* alpha-Sr2VO4 (No. 139), -1.5% biaxial strain in the (100) plane: DFT (LDA) density of states N(E) averaged over approximately E_F ± 0.2 eV 0.339 states/eV per atom, spin polarisation near the Fermi level 79.98 %, highest spin moment of any atom 0.651 μB
* W2Ti2S5Se3 (No. 156): hybrid DFT (HSE06) (remark: doubtful: it includes the strain energy of another functional's geometry) E_f -0.88 eV atom⁻¹
* URuAl5 (No. 123): DFT-PBEsol (remark: not the ground state; without LO-TO splitting) top zone-centre optical mode 361 cm^-1
* VSn2PtS8 (P2/m), -3.6% uniaxial strain along [100]: vdW-DF-cx density of states N(E) averaged over approximately E_F ± 0.4 eV 0.310 states/eV per atom, spin polarisation near the Fermi level 58.34 %, highest spin moment of any atom 1.167 μB
* Hf2PtGe (No. 11), +1% biaxial strain in the (001) plane: DFT (r2SCAN) a-axis lattice constant 5.461 Å, lattice constant b 3.882 Å, c lattice constant 7.641 Å, calculated density 13.62 g/cm³, mean NN distance 2.684 Å, minimum first-shell coordination distance d_min of Ge 2.627 Å
* Mg14Si5O24 (Pbam), +1% biaxial strain in the (001) plane: DFT-PBEsol theoretical smallest valence-to-conduction band gap at the same k-point 4.660 eV
* Cs2InH4F (No. 123): DFT-PBEsol bulk modulus 18 GPa
* LaIrBiO6 (No. 163): MS-B86bl theoretical energy gap 0.00 eV
* ZnGaF5 (No. 71): DFT-PBEsol directional harmonic mean hole mass ⟨1/m_h*⟩⁻¹ 1.914 m₀
* mercuric fluoride (HgF2) (No. 136): MACE-MPA-0 (machine-learned potential) mean atomic volume 17.7 A^3/atom; vs experiment: HgF2 (Fm-3m): volume = 14.17 Å³/atom (diffraction)
* WInCl6 (F-43m): PET-MAD-S 1.6 (machine-learned potential) E_f -1.03 eV atom⁻¹
* Co2Pt2Cu (Imm2): PBEsol+DMFT largest screened d-shell local moment in the paramagnetic phase 1.265 μB, highest instantaneous on-site magnetic moment of the d electrons 1.767 μB, quasiparticle mass enhancement 2.795
* Zr4TiMg5 (No. 123), -1% biaxial strain in the (001) plane: hybrid DFT (HSE06) density of states N(E) averaged over approximately E_F ± 0.2 eV 0.384 states/eV per atom
* SrYF5 (No. 123): DFT-PBEsol (remark: without LO-TO splitting) top zone-centre optical mode 435 cm^-1
* Mn3Co4Ge (No. 123): DFT (r2SCAN) magnetic moment 1.68 μ_B/atom
* Gd2HfN2S2 (I4/mmm): PBEsol+SOC highest spin moment of any atom 6.718 μB, largest single-atom μ_orb (magnitude) 0.040 μB
* Sn5Pb3Si2 (No. 44): DFT-PBEsol mean atomic volume 33.3 A^3/atom
* zirconium disilicide (ZrSi2) (No. 181): PET-OMat-S (machine-learned potential) Hill shear modulus 76.87 GPa, VRH-averaged elastic modulus E 190.1 GPa, elastic stiffness coefficient c11 222.4 GPa, elastic stiffness coefficient c12 53.53 GPa, elastic stiffness coefficient c13 65.35 GPa, elastic stiffness coefficient c33 277.6 GPa; vs experiment: ZrSi2 (orthorhombic, Cmcm): Young's modulus = 270 GPa
* MoCo (No. 62): DFT (r2SCAN) density of states N(E) averaged over approximately E_F ± 0.2 eV 1.101 states/eV per atom, Hill shear modulus 105.5 GPa, VRH-averaged elastic modulus E 280.3 GPa, ν_H 0.329, polycrystalline longitudinal elastic wave velocity v_l 6.398 km/s, transverse sound velocity v_t of the polycrystalline aggregate 3.232 km/s
* Mo2SnC (No. 160): DFT-PBEsol mean atomic volume 14.4 A^3/atom
* TiCo2Al2 (R3m), -2% uniaxial strain along [0001]: DFT-PBEsol theoretical energy gap 0.00 eV
* HfSnPtSe6 (No. 156): rev-vdW-DF2 E_f -0.68 eV atom⁻¹
* Na2LaBiSe4 (No. 10): WC (remark: doubtful: it includes the strain energy of another functional's geometry) E_f -1.28 eV atom⁻¹
* Sr2TiBiS6 (No. 148): hybrid DFT (HSE06) density of states N(E) averaged over approximately E_F ± 0.2 eV 0.405 states/eV per atom